Computed values

Compound	Symmetry	Method	Cell volume per atom [Å3/atom]	experimental value
lithium metathiogermanate	Fdd2	r²SCAN	20.3	-
NaMgAs	F-43m	r²SCAN	22.8	NaMgAs (P4/nmm): volume 23.26 Å³/atom (diffraction)
Y2CoN3	Immm	r²SCAN	12.5	-
Bi25O24Cl27	Cm	r2SCAN+rVV10	23.5	-